According to r2SCAN with the coupling to phonons, rhombohedral C2HfTa in R-3m, rhombohedral has an electronic heat capacity coefficient γel (r2SCAN functional) of 3.95 mJ/(mol K²).

At the DFT (r2SCAN) level, tetragonal Be2Pd2Y in I4/mmm, tetragonal shows a signed distance to the hull of all other phases (positive above) of 60 meV atom⁻¹ and a DOS(EF) of 0.46 per eV per atom.

At the hybrid DFT (HSE06) level, α-CsO4Re shows a computed Eg (direct) of 5.89 eV.

According to DFT (r2SCAN), β′-AgZn has a ΔHf of -0.03 eV atom⁻¹. Experiment gives it a formation enthalpy of -13 kJ/mol.

At the an optimally tuned hybrid (PBE-based, with a spin-orbit correction) level, K2TiMoO6 in R3m shows a computed Eg^dir − Eg (optimally tuned hybrid) of 0.02 eV.

According to DFT (r2SCAN), CaRuH3 in Pm-3m has an average volume per atom of 9.5 Å³ per atom.

According to r2SCAN+rVV10, trigonal Be2F5Rb in P321, trigonal has a density ρ of 2.99 g/cc, a signed distance to the hull of all other phases (positive above) of 5 meV atom⁻¹ and a cohesive energy of the solid of 5.09 eV atom⁻¹.

At the DFT (r2SCAN) level, orthorhombic H2LiO4P in Pna2_1, orthorhombic shows a ΔHf of -1.96 eV atom⁻¹. As measured, it has a formation enthalpy of -1586.6 kJ/mol (298 K).

According to DFT (r2SCAN), NaDyPb2 in P4/mmm has a ΔHf of -0.41 eV atom⁻¹.

According to Boltzmann equation in r2SCAN+rVV10, RaB2S4 in C2/c (temperature: 300) has a direction-averaged lattice contribution to the thermal conductivity at 300 K from Boltzmann transport theory at the r2SCAN level of 5.82 W/mK.

At the DFT (r2SCAN) level, Li4Ca3(CO3)5 in C2 shows an average volume per atom of 11.1 Å³ per atom.

At the DFT (r2SCAN) level, monoclinic O8P2SiSr in C2/m, monoclinic shows a magnetic moment of 0.00 μB/atom.

At the r2SCAN+rVV10 level, rhombohedral Ba2PdTe in R-3m, rhombohedral shows a static εr of 15.9.

At the DFT (r2SCAN) level, monoclinic AgLaNb4O12 in P2, monoclinic shows an average volume per atom of 13.5 Å³ per atom.

At the r2SCAN+rVV10 with independent particles and r2SCAN+rVV10's gap, where absorption reaches 1 per μm level, MgAl2Te4 in R-3m (remark: by direct transitions alone, 0.92 eV above the indirect gap) shows a photon energy at which the absorption coefficient reaches 1 μm⁻¹ of 2.01 eV.

According to PET-MAD, harmonic (on a structure that the potential relaxed and DFT didn't), BaTl4 in I4/mmm (element: Ba) has a lowest Γ-point optical phonon frequency from a machine-learned potential (negative if imaginary) of 15 cm-1, a highest Γ-point phonon frequency without LO-TO splitting (machine-learning potential) of 108 cm-1, a phonon ω_min over cell-doubling q (ML potential, < 0 if imaginary) of 16 cm-1, a MLIP minimum phonon frequency ω_min (negative if imaginary, otherwise 0) of 0 cm-1, a MLIP maximum phonon frequency of 118 cm-1 and an average phonon frequency from a machine-learning interatomic potential of 59 cm-1.